DFT results

When wurtzite magnesium sulfide is calculated with PBE+D3, the calculated VBM–CBM gap is 3.27 eV.

When a sheet of TlGaS2 (P3m1) (4 layers) is calculated with r²SCAN+D4, the calculated VBM–CBM gap is 0.00 eV. Measurements on bulk TlGaS2 (C2/c) find a band gap of 2.45 eV (direct).

When In₂AgCuSe₄ (I4̄) is calculated with PBEsol, the calculated VBM–CBM gap is 0.00 eV. Measurements on In2AgCuSe4 (alloy, I-42d) find a band gap of 1.09 eV (film, 300 K, optical transmission).

When Ga₂InP₃ (Imm2) is calculated with HSE06@PBE, the calculated VBM–CBM gap is 2.10 eV.

When the (11-20) surface of CuPt-ordered Ga2PAs (R3m) (3.9 Å film) is calculated with revPBE, the calculated VBM–CBM gap is 1.83 eV. Experimentally, bulk Ga2PAs (alloy, F-43m) has a band gap of 2.0 eV (300 K).

We ran LDA on a 2D form of arsenic triselenide (As₂Se₃) (R3̄m) (1 layer) and found that its calculated VBM–CBM gap is 0.66 eV. When bulk As2Se3 (amorphous) is measured, the optical gap is 1.76 eV (Tauc plot).

We ran HSE06@PBE on magnesium acetylide (MgC₂) (I4/mmm) and found that its calculated VBM–CBM gap is 2.78 eV.

We ran HSEsol on the (110) surface of CdPdO2 (Pmna) (7.0 Å film) and found that its calculated VBM–CBM gap is 1.75 eV.

When a (112̄0) slab of potassium nitrate (KNO₃) (R3m) (5.5 Å film) is calculated with PBE0@PBE, the calculated VBM–CBM gap is 6.34 eV.

When SnGe₃ (100) (Pmn2₁) (6.3 Å film, hydrogen-capped) is calculated with PBE, the calculated VBM–CBM gap is 1.71 eV.

We ran HSE06@PBE on a (010)-oriented film of Au₂RbCsSe₂ (about 11 Å thick (on the ordered crystal's own axes), with Na for the outermost Rb) and found that its calculated VBM–CBM gap is 2.28 eV.

We ran RPBE on a 2D form of CuCa₂O₂Br₂ (I4/mmm) (2 layers) and found that its calculated VBM–CBM gap is 0.00 eV.

We ran RPBE on the (110) surface of IrO2 (P42/mnm) (9.6 Å film) and found that its calculated VBM–CBM gap is 0.00 eV. In the lab, bulk IrO2 (rutile, P42/mnm) shows a band gap of 0 eV (metallic, no gap).

When Mo₂W (101̄0) (P3̄m1) (11.5 Å film) is calculated with LDA, the calculated VBM–CBM gap is 0.00 eV.

We ran PW91 on a sheet of BN (P-6m2) (2 layers) and found that its calculated VBM–CBM gap is 4.48 eV. In experiments on BN (P-6m2), the optical gap is 5.83 eV (film, 1 layer, UV-vis absorption).

We ran PW91 on Zn₃SeTe₂ (F222) and found that its calculated VBM–CBM gap is 0.94 eV.

We ran PBE0 on RbCs₃H₄ (Pm3̄m) and found that its calculated VBM–CBM gap is 3.03 eV.

When orthorhombic manganese phosphide (001) (Pnma) (5.8 Å film) is calculated with MS2, the calculated VBM–CBM gap is 0.00 eV. Experiment gives bulk MnP (Pnma) a band gap of 0 eV (a metal, no gap).

When SnZrSr₂O₆ (P4/m) is calculated with PBE0@PBE, the calculated VBM–CBM gap is 5.94 eV.

When W₇Ti (010) (Cmmm) (11.2 Å film) is calculated with r2SCAN, the calculated VBM–CBM gap is 0.00 eV.

We ran TPSS on Mg2SnSiN4 (I-4) and found that its calculated VBM–CBM gap is 2.14 eV.

We ran optB88-vdW on B2 iron rhodium (110) (Pm3̄m) (8.5 Å film) and found that its calculated VBM–CBM gap is 0.00 eV.

When In₂Sc₂YN₅ (C2/m) is calculated with PBE, the calculated VBM–CBM gap is 1.42 eV.

We ran HSEsol on AlIn₂As₂Sb (Imm2) and found that its calculated VBM–CBM gap is 0.71 eV.